First-principles data

formula  symmetry  system  method  remark  result  lab value
HfSn₂S₃Se₃  -  lead at the tin position (Pb_Sn) (next to 4 S and 2 Se) in a sheet, with 10% lead  HISS  -  calculated max. energy gap near EF 1.395 eV; calculated energy gap between occupied and unoccupied states 1.395 eV  -
In₅AlP₆  Pm  -  DSH  -  calculated electronic band gap 1.74 eV  -
Y3Cu2Zn4  C2/m  (001) surface, 22.7 Å film  r2SCAN+SOC  -  vacuum work function 3.15 eV  -
Zr₃NbSe₈  R-3m  sheet, 2 ML  r2SCAN+D3(BJ)  -  cleaving energy 0.35 J/m²  -
ZnGaNO  Pmc21  (010) surface, 11.2 Å film  LAK  -  E_vac − E_VBM 5.95 eV  -
Na₄TiO₄  P-1  neutral oxygen vacancy (V_O) (site 3 of 4), supercell size: 36 atoms, reference: pure elements  GGA-PBEsol  -  E_form 5.61 eV  -
Y₃WHf₃N₈  R-3m  -  OFR2  -  DOS within ~0.4 eV of EF 0.304 states/eV per atom  -
HfCoGe  Pnma  (001) surface plane, 14.2 Å thick film  r²SCAN  -  DOS within ~0.2 eV of EF 0.811 states/eV per atom  -
Hf₄TiCrC₄  C2/m  neutral carbon vacancy (V_C) (next to 1 Cr, 3 Hf and 2 Ti), supercell size: 30 atoms  HSE  -  DOS within ~0.4 eV of EF 0.435 states/eV per atom  -
alpha-Mg₂C₃  -  (001) surface plane, 9.3 Å thick film  SCAN  -  E_vac − E_VBM 3.73 eV  -
MgBeZn₂Te₄  P3m1  aluminum at the zinc position (Al_Zn) (site 1 of 2), 1 of 8 replaced  GGA-PBEsol  doubtful  net spin magnetisation per cell 0.341 μB; largest atomic spin magnetic moment 0.026 μB  -
Cs₂AgIrCl₆  Fm-3m  neutral cesium vacancy (V_Cs), supercell size: 30 atoms, reference: pure elements  r²SCAN  doubtful: it includes the strain energy of another functional's geometry  E_form 4.87 eV  -
Cu₂HgSnS₄  Pmn2₁  (010) surface plane, 13.4 Å thick film  optB88-vdW  -  vacuum work function 5.28 eV  -
ScNi₂Pt₂Au  Imm2  -  r²SCAN  -  DOS within ~0.4 eV of EF 0.765 states/eV per atom; Hill-averaged shear modulus GH 78.88 GPa; Hill-averaged Young's modulus 208.2 GPa; VRH Poisson's ratio 0.320; polycrystalline longitudinal sound velocity 4.629 km s⁻¹; isotropic aggregate VS 2.384 km s⁻¹  -
Ga5AlAs5Sb  Pm  neutral O interstitial, 24-atom cell, from the pure elements  r²SCAN  -  E_form -1.68 eV  -
In₇GaP₄As₄  R3m  neutral phosphorus vacancy (V_P) (site 1 of 4), supercell size: 48 atoms  vdW-DF  doubtful: the moment doesn't fit the electron count, so bands are partly filled on this k-mesh  net spin magnetisation per cell 0.869 μB; largest atomic spin magnetic moment 0.158 μB  -
Mn₃SnC  Pm-3m  boron at the carbon position (B_C), 1 of 7 replaced  HSE03  -  net spin magnetisation per cell 64.79 μB; largest atomic spin magnetic moment 3.023 μB  -
cubic Mg₂Si  -  (111) surface plane, 14.6 Å thick film  r2SCAN+rVV10  -  E_vac − E_VBM 3.39 eV  -
MoV4SSe9  R3m  neutral Se vacancy (site 3 of 9), 45-atom cell  r2SCAN+D3(BJ)  -  DOS within ~0.4 eV of EF 0.209 states/eV per atom; electron spin polarization in an energy window around EF 21.12 %; net spin magnetisation per cell 14.01 μB; largest atomic spin magnetic moment 1.811 μB  -
Fe₄CoGa  Cm  -  HSE  -  E_form -0.23 eV/atom  -
WCr₂PtN  P4/mmm  neutral tungsten vacancy (V_W), supercell size: 40 atoms, reference: pure elements  MACE-MPA-0 (machine-learned potential)  -  E_form 1.44 eV  -
Ru₂B₃  P6₃/mmc  chromium at the ruthenium position (Cr_Ru), 1 of 16 replaced  HSE  -  substitution energy 1.47 eV  -
L12 AuCu₃  Pm-3m  nickel at the copper position (Ni_Cu), 1 of 24 replaced  PET-OMat-S (machine-learned potential)  -  substitution energy 0.15 eV  -
inverse trirutile Cr2WO6  P42/mnm  -  r²SCAN  not the ground state  largest atomic spin magnetic moment 2.540 μB  ordered moment 2.14 μB (for Cr, 4.2 K)
ScHfRuCo  F-43m  nickel at the cobalt position (Ni_Co), 1 of 8 replaced  r²SCAN  doubtful: the cells may be in different spin or electronic states, so their differences needn't come from the stated change  DOS within ~0.4 eV of EF 0.362 states/eV per atom; net spin magnetisation per cell 3.571 μB  -
La4Ti3O12  R-3  -  HSE  -  calculated max. energy gap near EF 4.574 eV; calculated energy gap between occupied and unoccupied states 4.574 eV  optical gap 3.9 eV (at an unstated temperature, from a diffuse-reflectance Tauc plot, on a powder)
Fe4Co2PtNi  P4/mmm  neutral Ni vacancy, 32-atom cell, from the pure elements  MACE-MPA-0 (machine-learned potential)  -  E_form 1.84 eV  -
Y₂IrSi₂  P4/mbm  (100) surface plane, 12.9 Å thick film  r2SCAN+SOC  -  surface energy γ 1.56 J/m²  -
Sc₂S₃  Fddd  molybdenum at the scandium position (Mo_Sc) (site 1 of 2), 1 of 16 replaced  GGA-PBEsol  -  substitution energy 4.02 eV  -
Ca₂Rh  Fm-3m  -  HSE  -  DOS within ~0.2 eV of EF 0.636 states/eV per atom; average vF 5.003 10⁵ m/s  -
orthorhombic Cu₂ZnSiSe₄  -  arsenic at the zinc position (As_Zn), 1 of 4 replaced  DFT-LDA  doubtful: it includes the strain energy of another functional's geometry  substitution energy 2.73 eV  -
MgCdZn₂Te₄  R3m  (11-20) surface plane, 8.8 Å thick film  HSE  -  surface energy γ 0.25 J/m²  -